Computed values

| Formula | Symmetry | Case | Theory | Remark | Result | measured |
|---|---|---|---|---|---|---|
| Sn3Ge4Te7 | C2/m | biaxially strained by -1.5% in the (010) plane | DFT-PBE | - | volume per atom 28.9 A^3/atom | - |
| ScNbO4 (scandium orthoniobate) | P-4m2 | external pressure of 9 GPa | DFT-PBEsol | - | lowest ω_opt(Γ) (< 0 if imaginary) -121.1 1/cm; ⟨ε∞⟩ 6.903 | - |
| GaN | P-6m2 | - | GFN1-xTB (tight binding) | - | volume per atom 11.7 A^3/atom | GaN (P63mc): volume 11.52 Å³/atom (diffraction) |
| ordered SnS0.25Se0.75 | Pmmm | - | MACE-MPA-0 (machine-learned potential) | - | isotropic shear modulus μ (Hill approximation) 19.79 GPa; Hill-averaged Young's modulus 52.41 GPa | - |
| Mg4CuO5 | I4/mmm | - | DFT-PBEsol | - | a-axis length 2.973 Å; c lattice constant 21.03 Å; density 4.302 g/cm3; nearest-neighbor distance averaged over all atoms 2.091 Å; shortest O–neighbor distance in the first coordination shell 2.069 Å; maximum distance from O to its first-shell neighbors 2.131 Å | - |
| CuAu-ordered GaSb0.5As0.5 | - | - | DFT-r2SCAN | - | volume per atom 25.7 A^3/atom | - |
| Ga6N5As | Cm | - | DFT-r2SCAN | - | DOS near EF (about ±0.4 eV) 0.037 states/eV per atom | - |
| ordered Sn0.5Ge0.5Te | C2/m | biaxially strained by -0.75% in the (100) plane | DFT-r2SCAN | - | maximum distance from Sn to its first-shell neighbors 3.220 Å; relative change in the (100) interplanar spacing 0.593 % | - |
| AuPd | P4/mmm | in the AuCu lattice | MACE-MPA-0 (machine-learned potential) | - | single-crystal elastic constant C44 140.4 GPa; Poisson's ratio (Hill) 0.403; polycrystalline longitudinal elastic wave velocity vl 4.387 km/s; transverse sound velocity vt of the polycrystalline aggregate 1.767 km/s; Debye characteristic temperature from elastic data 241.0 K | - |
| ordered Fe3Ge0.5Si0.5 | P4/mmm | biaxially strained by +1% in the (001) plane | PW91 | - | DOS near EF (about ±0.2 eV) 0.740 states/eV per atom; spin polarization P close to the Fermi level -61.84 %; largest atomic spin magnetic moment 2.247 μ_B | - |
| Mo2ReS3Se3 | - | atomically thin sheet, strained -2% along both in-plane axes | DFT-PBE | - | DOS near EF (about ±0.2 eV) 0.525 states/eV per atom; E(ε) − E(0) 8.720 meV/atom; average in-plane stress (tensile positive) -2.075 N/m | - |
| Ta2NbSbO10 | Pm | +2% uniaxial deformation along [100] | PET-OMAD-S (machine-learned potential) | - | E(ε) − E(0) 6.229 meV/atom; applied uniaxial stress (σ > 0 for tension) 6.423 GPa | - |
| HfSnSe4 | Cmmm | - | DFT (LDA) | - | DOS near EF (about ±0.2 eV) 0.235 states/eV per atom | - |
| CaMgGe | F-43m | - | GW (G0W0@PBE) | - | calculated VBM–CBM gap 1.05 eV | - |
| ZnCl2 (zinc(II) chloride) | R-3m | - | r²SCAN+rVV10 | - | compression modulus 28 GPa | ZnCl2 (distorted CdI2 type): bulk modulus 45 GPa (high-pressure form) |
| TiSn2Se6 | - | atomically thin sheet, +1.5% uniaxial strain along the shortest lattice vector | PET-OMat-S+D3(BJ) (machine-learned potential) | - | E(ε) − E(0) 1.498 meV/atom; 2D uniaxial stress σ (positive in tension) 0.783 N/m | - |
| Li3OCl (lithium oxide chloride) | Pm-3m | (111) plane strained biaxially by +2.25%, remaining dimensions unchanged | GW (G0W0@PBE) | - | calculated VBM–CBM gap 6.95 eV | - |
| Pb2ZrSnO6 | Amm2 | - | AM05 | doubtful: it includes the strain energy of another functional's geometry | energy relative to the ordered Pmm2 structure -9.246 meV/atom | - |
| RuCoSn2 | P21 | -0.5% biaxial strain in the (010) plane | DFT-PBE | - | magnetic moment per atom 0.26 μ_B/atom | - |
| GeSi2N4 | P21/m | +1.6% biaxial strain in the (001) plane, other dimensions held | DFT-PBE | - | calculated VBM–CBM gap 3.05 eV | - |
| HfSeTe | - | sheet | DFT-r2SCAN | - | electron affinity χ 4.71 eV | - |
| Cu2SnS3 (dicopper tin trisulfide) | Cm | chemically ordered, Cm | DFT-PBEsol | doubtful: it includes the strain energy of another functional's geometry | heat of formation -0.31 eV atom⁻¹ | Cu2SnS3 (phase not stated): formation enthalpy -263.79 kJ/mol (298 K, from measured reaction enthalpy plus reference data) |
| NbWSe4 | P-6m2 | biaxially strained by +2.4% in the (0001) plane | DFT-r2SCAN | - | DOS near EF (about ±0.2 eV) 0.460 states/eV per atom | - |
| TaNb2P3 | P3m1 | - | PET-MAD-S 1.6 (machine-learned potential) | - | heat of formation -0.22 eV atom⁻¹ | - |